Simulation summary

As measured, unstrained GaP0.5As0.5 (alloy, F-43m) has a band gap of 2.0 eV (300 K). Calculations on CuPt-ordered GaP0.5As0.5 ((0001)-plane biaxial strain: +1%) with GW (G0W0@PBE) yield a calculated band gap of 1.66 eV.
Calculations on WMn [#221] with r²SCAN (remark: not the ground state) yield a calculated band gap of 0.00 eV.
Experimentally, CsI (Pm-3m) has a band gap of 6.14 eV (at 9 K, by three-photon spectroscopy, on a single crystal). Calculations on caesium iodide [#194] (pressurized to 1 GPa) with GW (G0W0@PBE) yield a calculated band gap of 6.11 eV.
Calculations on SnSi2C3 [#119] (+2.4% (001) biaxial strain, out-of-plane dimension fixed) with HSE06@PBE yield a calculated band gap of 2.06 eV.
Experimentally, Si3N4 (amorphous) at ambient pressure has a band gap of 5.0 eV (298 K). Calculations on willemite-II trisilicon tetranitride (pressurized to 3 GPa) with PBE0@PBE yield a calculated band gap of 6.26 eV.
With r²SCAN, we obtain for GaSi2 [P-3m1] a calculated band gap of 0.00 eV.
With HSE06@PBE, we obtain for ordered W0.5Mo0.5O3 [#25] a calculated band gap of 1.80 eV.
Calculations on TaRuIrCo [#47] (-1.6% uniaxial strain parallel to [100]) with PBEsol yield a calculated band gap of 0.00 eV.